How well do first-principles methods describe Li2SO4·H2O (P21)?

### Volume
| source | value | notes |
|---|---|---|
| PBE0 | 10.46 Å³/atom | calculated |
| DFT (PBEsol) | 10.31 Å³/atom | calculated |
| MS2 | 10.27 Å³/atom | calculated |
| DFT (PBE) | 10.82 Å³/atom | calculated |
| HSEsol | 10.12 Å³/atom | calculated |
| HSE06 hybrid DFT | 10.48 Å³/atom | calculated |
| HSE06+D3 | 9.9 Å³/atom | calculated |
| rVV10 | 10.24 Å³/atom | calculated |
| the RPA on the volume (on PBEsol's orbitals) | 10.25 Å³/atom | calculated |
| the RPA on the volume (on r2SCAN's orbitals) | 10.16 Å³/atom | calculated |
| DFT-LDA | 9.55 Å³/atom | calculated |
| PBE+D3(BJ) | 10.1 Å³/atom | calculated |
| AM05 | 10.67 Å³/atom | calculated |
| r2SCAN meta-GGA | 10.23 Å³/atom | calculated |
| expt. | 10.33 Å³/atom | diffraction |

### Bulk modulus
| source | value | notes |
|---|---|---|
| r2SCAN meta-GGA | 30.7 GPa | calculated |
| expt. | 25.4 GPa | single crystal, 298 K, Reuss value from measured single-crystal elastic constants |

### Density
| source | value | notes |
|---|---|---|
| r2SCAN+rVV10 | 2.15 g/cm³ | calculated |
| DFT (PBEsol) | 2.062 g/cm³ | calculated |
| DFT (PBE) | 1.96 g/cm³ | calculated |
| r2SCAN meta-GGA | 2.08 g/cm³ | calculated |
| expt. | 2.06 g/cm³ | monoclinic |
| expt. | 2052 kg/m³, or 2.052 g/cm³ | monoclinic, class 2, single crystal, 298 K |
| expt. | 2.05 g/cm³ | 300 K |
| expt. | 2.1 g/cm³ | - |

### Formation energy
| source | value | notes |
|---|---|---|
| r2SCAN+D4 | -1.773 eV/atom | calculated |
| optB86b-vdW | -1.709 eV/atom | calculated |
| DFT (PBE) | -1.638 eV/atom | calculated |
| optB88-vdW | -1.732 eV/atom | calculated |
| RPBE | -1.515 eV/atom | calculated |
| PBE0 | -1.715 eV/atom | calculated |
| vdW-DF-cx | -1.677 eV/atom | calculated |
| DFT-LDA | -1.93 eV/atom | calculated |
| HSE06 hybrid DFT | -1.714 eV/atom | calculated |
| DFT (PBEsol) | -1.735 eV/atom | calculated |
| r2SCAN+D3 | -1.774 eV/atom | calculated |
| rev-vdW-DF2 | -1.703 eV/atom | calculated |
| PBE+D3 | -1.69 eV/atom | calculated |
| r2SCAN meta-GGA | -1.746 eV/atom | calculated |
| expt. | -414.8 kcal/mol for Li2SO4(H2O), or -1.799 eV/atom | formation enthalpy, 298 K |
| expt. | -414.2 kcal/mol for Li2SO4(H2O), or -1.7961 eV/atom | formation enthalpy, 298 K |

### Longitudinal speed of sound
| source | value | notes |
|---|---|---|
| r2SCAN meta-GGA | 5.26 km/s | calculated |
| expt. | 5.45 km/s | single crystal, thickness direction of transducer element |

### Static dielectric constant
| source | value | notes |
|---|---|---|
| RPBE | 5.61 | calculated |
| DFT (PBEsol) | 5.12 | calculated |
| DFT-LDA | 5.09 | calculated |
| HSE06 hybrid DFT | 5 | calculated |
| r2SCAN0 | 5.1 | calculated |
| r2SCAN+D4 | 5.75 | calculated |
| revPBE | 5.51 | calculated |
| DFT (PBE) | 5.23 | calculated |
| BLYP | 5.11 | calculated |
| HSE06+D3 | 5.65 | calculated |
| revPBE+D3 | 5.18 | calculated |
| PBE+D3 | 5.72 | calculated |
| r2SCAN meta-GGA | 5.2 | calculated |
| PBE0 | 4.98 | calculated |
| expt. | 6.5 | 298 K, component 33 |